Simulation summary

monoclinic As2Se3 was studied in DD-r²SCANH with spin-orbit coupling, where its computed band gap equals 2.17 eV. Experimentally, it has an optical gap of 2.1 eV (crystalline, absorption energy).
Within r²SCAN, rhombohedral Co2Rh3 in #166 is found to have a largest atomic moment of 2.20 μB, a magnetisation of 0.00 T, a size of the spin polarisation at Fermi level of 0.00 % and a lead of parallel spins over the best other order of -25 meV per magnetic atom.
orthorhombic In2Te3 in #44 was studied in HSE06, where its computed least direct gap equals 0.98 eV and its computed band gap with spin-orbit coupling equals 0.85 eV. In experiments on In2Te3 (F-43m), the smallest direct gap is 1.14 eV (298 K). In experiments on In2Te3 (sphalerite, high-temperature, F-43m), the band gap is 1.0 eV (298 K, approximate).
Interstitial F in Sc2Ge2O7 in Fd-3m was studied in r²SCAN, against HSE06's band edges, where its defect's donor level, below the conduction-band bottom equals 3.81 eV, its defect's acceptor level, above the valence-band top equals 1.79 eV and its defect's deepest level, from the nearer band edge equals 1.79 eV.
orthorhombic MnPdGe in #62 was studied in r²SCAN, where its energy of formation equals -0.38 eV per atom.
orthorhombic Ca2PbO4 in #55 was studied in an optimally tuned hybrid with spin-orbit coupling, where its computed band gap equals 3.23 eV. Measurements on it find a band gap of 2.94 eV (orthorhombic, powder).
Zr2Ni3P3 in Pnma was studied in r²SCAN, where its bulk modulus equals 184 GPa.
cubic CuPd5S8 in #216 was studied in r²SCAN, where its energy of formation equals -0.32 eV per atom.
Within r²SCAN, CaNiIn4 in Pmma is found to have an energy of formation of -0.34 eV per atom.
Within r²SCAN, Si_i in cubic TaGe in #198 is found to have a binding energy of one added Si atom of -2.48 eV, a volume that one added Si atom takes up of 13.3 Å³ and a change of the cell's net moment with one Si atom added of 0.00 μB.
tetragonal ScRh3As in #107 was studied in r²SCAN, where its computed band gap equals 0.00 eV.
Within r²SCAN, tetragonal Y4UPd15 in #123 (remark: the magnetic order is undecided) is found to have a largest atomic moment of 1.84 μB, a magnetisation of 0.07 T and a size of the spin polarisation at Fermi level of 25 %.
The (11-22) surface of RbMgCl3 in P63/mmc was studied in r²SCAN+rVV10, where its surface energy equals 0.36 J/m².
tetragonal ThCu2Zn9 in #141 was studied in r²SCAN, where its density equals 8.74 g/cm³, its energy above competing phases equals -25 meV/atom, its cohesive energy equals 2.51 eV/atom and its states at Fermi level equals 0.19 per eV per atom.
Within r²SCAN, L10 CrPt in #123 is found to have a volume of 14.3 Å³ per atom.
Within r²SCAN, hexagonal Ba3SrTa2O9 in #176 is found to have a volume of 16.5 Å³ per atom. In the lab, it shows a volume of 16.35 Å³/atom (diffraction).
Within r²SCAN, orthorhombic MgCoGe2 (010) in #63 (remark: on (010), N next to Mg, H to Ge) is found to have a barrier to splitting adsorbed NH3 in r2SCAN of 1.34 eV, a barrier to splitting gaseous NH3 in r2SCAN of 0.22 eV and a transition-state energy for splitting NH3 in r2SCAN of 0.218 eV.
scheelite-type CaMoO4 in I41/a was studied in an optimally tuned hybrid (PBE-based), where its tuned share of exact exchange at short range equals 22.8 % and its spread of the Wannier function that it's tuned on equals 1.08 Å².
Within r²SCAN, monoclinic SrMg11Pt (111) in #12 is found to have a surface energy of 0.73 J/m².
Within HSEsol, Ca3PbBr8 in P63mc is found to have a volume of 35.0 Å³ per atom.
Within QSGW with the vertex, tetragonal Ag2GaAlS4 in #82 is found to have a band gap by QSGW with the vertex of 3.20 eV and a least direct gap by QSGW with the vertex of 3.20 eV.
Within r²SCAN, hexagonal CaAg2Al3 in #191 is found to have a shear modulus of 54 GPa and a Young's modulus of 133 GPa.
Within HSE06, rhombohedral Li8TaNb7O24 in #146 is found to have a computed band gap with spin-orbit coupling of 4.99 eV.
monoclinic Cd24Zn7NiO32 in #8 was studied in r²SCAN, where its density equals 6.44 g/cm³, its energy above competing phases equals 72 meV/atom and its cohesive energy equals 3.32 eV/atom.
OsMo7S16 in Amm2 was studied in r²SCAN+rVV10, where its bulk modulus equals 56 GPa.
monoclinic Ga16Sn7ReO32 in #8 was studied in r²SCAN, where its volume equals 14.8 Å³ per atom.
orthorhombic ZrCoAs (101) in #62 was studied in r²SCAN, where its surface energy equals 1.68 J/m².
The (100) surface of PrMg8Zn4 in I4/mmm was studied in r²SCAN, where its adsorption energy of whole H2 in r2SCAN equals -0.24 eV.
monoclinic Ba5CaTa36O96 in #5 was studied in r²SCAN, where its volume equals 13.1 Å³ per atom.
Within r²SCAN+rVV10, orthorhombic Cs2MnS2 in #72 is found to have a shear modulus of 6 GPa and a Young's modulus of 18 GPa.
orthorhombic Ba3InAs3 (100) in #62 was studied in r²SCAN, where its ionization potential equals 2.79 eV.
Within r²SCAN, the (11-20) surface of 8H-SiC in P63mc is found to have a semilocal electron affinity of 4.01 eV and a semilocal ionisation energy of 6.15 eV. Measurements on SiC (6H, P63mc) find an electron affinity of 3.3 eV. Measurements on SiC (phase not stated) find an ionisation energy of 6.46 eV (p-type; sum of electron affinity and band gap).